Calculated properties

Se6TaTe2W3 (P3m1) by r²SCAN+rVV10+SOC => density of states within about 0.4 eV of the Fermi level 0.213 states/eV per atom
HfNi2Si2 (I4/mmm) by HISS => density of states within about 0.4 eV of the Fermi level 0.300 states/eV per atom
AuSbSe3Sr (P21/m) by rMS-RPBEl => calculated band gap 0.00 eV
AlBGa2P4 (P3m1), neutral P on the Al site, pure-element reservoirs, 32-atom supercell by LDA (remark: doubtful: it includes the strain energy of another functional's geometry) => formation energy 2.40 eV
GeTe (P212121) by HSE06 => calculated band gap 0.77 eV; vs experiment: GeTe (R3m): optical gap = 0.8 eV (crystalline, approximate absorption edge, probably Burstein-shifted above the true gap)
PtTi2(100) surface (I4/mmm), t_film = 6.3 Å by r2SCAN => surface energy 2.26 J/m2
CuGa4Y5(110) surface (P4/mmm), t_film = 9.8 Å by HSE06 => work function 3.42 eV
AlTi4 (Imma) by r2SCAN => volume 16.6 Å³/atom
BiPbPd5 (P4/mmm) by r2SCAN => volume 18.6 Å³/atom
Mg2Pt5As2 (P4/mmm) by r2SCAN => density 12.98 g/cm³, mean distance to the nearest neighbour 2.578 Å, lattice constant a 4.172 Å, lattice constant c 8.627 Å, mean distance from As to its 5 nearest neighbours 2.401 Å
MnNi2Zn(110) surface (Fm-3m), t_film = 6.0 Å by HISS => calculated band gap 0.00 eV
Co6CuNi3(010) surface (Amm2), t_film = 12.3 Å by PBEsol => work function 4.57 eV
Au4CuGa, (010)-oriented film, thickness ≈ 11 Å, indexed as {001} in the underlying tetragonal cell, Pd substituted for the outermost Au by r2SCAN => work function 4.86 eV
F4MgMn(001) surface (C2/c), t_film = 5.5 Å by HISS => net magnetic moment 0.83 μB/atom
Ga3NPSb(010) surface (Cm), t_film = 7.5 Å by GAM (remark: doubtful: it includes the strain energy of another functional's geometry) => surface energy 0.26 J/m2
AuCu3-type Pb3U by PBEsol (remark: not the ground state) => lattice constant a 4.731 Å; vs experiment: a = 4.792 Å
Co3Ni2 (R-3m) by r2SCAN => density of states within about 0.2 eV of the Fermi level 0.911 states/eV per atom, spin polarisation near the Fermi level -71.08 %, largest spin moment on one atom 1.943 μB
MgRh2Zn2, (100) film, about 14 Å thick (on the ordered crystal's own axes) by vdW-DF3-opt1 => work function 4.54 eV
GeHf4Sn(101) surface (P4/mcc), t_film = 4.2 Å by PBEsol => density of states within about 0.2 eV of the Fermi level 1.255 states/eV per atom
MoO2Sc(10-10) surface (R-3m), t_film = 3.5 Å by HISS => density of states within about 0.2 eV of the Fermi level 0.262 states/eV per atom
Cd6S2Se3Te (P31m) by MACE-MPA-0 (machine-learned potential) => formation energy -0.61 eV/atom
Sr5Au2Sn5 (C2/m) by rev-vdW-DF2 => density of states within about 0.4 eV of the Fermi level 0.541 states/eV per atom
Nb5Cr (Cmmm), Zr substituting for Nb (site 2 of 3), 2.22% Zr by PBEsol (remark: doubtful) => density of states within about 0.4 eV of the Fermi level 1.241 states/eV per atom
Au4Si(001) surface (C2221), t_film = 7.8 Å by r²SCAN+SOC => density of states within about 0.2 eV of the Fermi level 0.326 states/eV per atom